Calculated properties

Within PBE, RuNiSi4 (No. 166) is found to have a volume of 14.5 Å³/atom.

When SiC (24-layer polytype, R3m) is measured, the volume is 10.37 Å³/atom (diffraction). 4H-SiC (P63mc) (started as P63mc (form 1)) was studied in revTPSS, where its volume equals 10.3 Å³/atom.

Within PBE, VSiC2 (P3m1) (spins alternating (0001) planes) is found to have a volume of 11.1 Å³/atom.

Within PBE+U, K2LaV2O7 (No. 11) is found to have a volume of 13.5 Å³/atom.

Within GFN1-xTB (tight binding), CSi11 (No. 156) is found to have a volume of 20.2 Å³/atom.

Within r2SCAN+SOC, Ga13Ge2 (No. 166) is found to have a volume of 23.3 Å³/atom.

Within PET-OMat-S (machine-learned potential), ZrNb2N3 (No. 71) ((100) plane strained biaxially by -1.2%) is found to have a volume of 11.3 Å³/atom.

Within PBE+U, double perovskite Ba2MnWO6 (No. 225) is found to have a volume of 14.4 Å³/atom.